Computed values

Crystal	Space group	System	Method	Remark	Result	observed
NbMoCu3Al3	Pmm2	-	HSE12	-	density of states within about 0.2 eV of the Fermi level 0.271 states/eV per atom	-
trigonal InSbSSe2	P3m1, no. 156	uniaxial strain ε = +1% along [11-20]	OFR2	-	hole mass (harmonic mean over directions) 0.523 m_e; median energy of the optical transitions 3.120 eV	-
V2FePt5	Cmmm	-	r²SCAN	doubtful	net magnetic moment 0.12 μB per atom	-
TiHf2S5Se	Cm	-	rev-vdW-DF2	-	computed smallest direct gap 0.453 eV	-
tetragonal In2Ba3O6	I4/mmm, no. 139	uniaxial strain ε = -1.5% along [100]	optB88-vdW	-	mean electron effective mass 0.30 electron masses	-
hexagonal Ga2Co2S5	P63/mmc, no. 194	-	r²SCAN+rVV10	-	density of states within about 0.4 eV of the Fermi level 0.242 states/eV per atom; spin polarisation near the Fermi level 69.43 %; largest spin moment on one atom 1.100 μB	-
monoclinic C12H4Br4O2	P21/c, no. 14	external pressure of 2 GPa	HSE06+D3(BJ)	-	volume 13.0 Å³ per atom	C12H4Br4O2 (P21/c) at ambient pressure: volume 14.55 Å³/atom (100 K, diffraction)
tetragonal In3AuNd	I4mm, no. 107	with the lattice vectors of NdCuIn3	GGA-PBEsol	-	mean distance to the nearest neighbour 2.758 Å; mean distance from the Au site to its 5 nearest neighbours 2.648 Å	-
SnPt4S10	C2/m	at 3 GPa	HSE06+D3(BJ)	-	computed smallest direct gap 1.382 eV	-
C30H18	C2/c	at 6 GPa	HSE06+D3	-	lattice constant a 20.46 Å; lattice constant b 4.964 Å; lattice constant c 15.48 Å; density 1.602 g/cm³; mean distance to the nearest neighbour 1.142 Å; shortest distance from H to its first shell of neighbours 1.076 Å	C30H18 (C2/c): a = 22.535, b = 5.356, c = 16.749 Å (173.15 K, X-ray diffraction, on the paper's own axes)
CsInS2	R-3m	-	LAK	-	formation energy -1.15 eV per atom	-
trigonal Pd2TiO6	P-31m, no. 162	-	vdW-DF	-	shear modulus (Hill average) 95.99 GPa; Young's modulus (Hill average) 244.9 GPa; elastic constant C11 329.2 GPa; elastic constant C12 126.8 GPa; elastic constant C13 139.1 GPa	-
rhombohedral C6F15P	R-3, no. 148	external pressure of 6 GPa	optB86b-vdW	-	computed band gap 4.68 eV	-
rhombohedral ScSiSe3	R-3, no. 148	+4.5% equibiaxial strain in (0001)	HSE06+D3	-	computed smallest direct gap 2.261 eV; energy relative to the unstrained cell 35.46 meV/atom; mean in-plane stress, positive in tension 4.868 GPa	-
trigonal TaPb5Sb3O15	P3m1, no. 156	-	GGA-PBEsol	-	volume 13.4 Å³ per atom	-
orthorhombic YPb3Te4	Cmmm, no. 65	-	PET-OMAD-S (machine-learned potential)	doubtful: it relaxed to a cell whose proportions differ from the given one's by over 8%	formation energy -0.61 eV per atom	-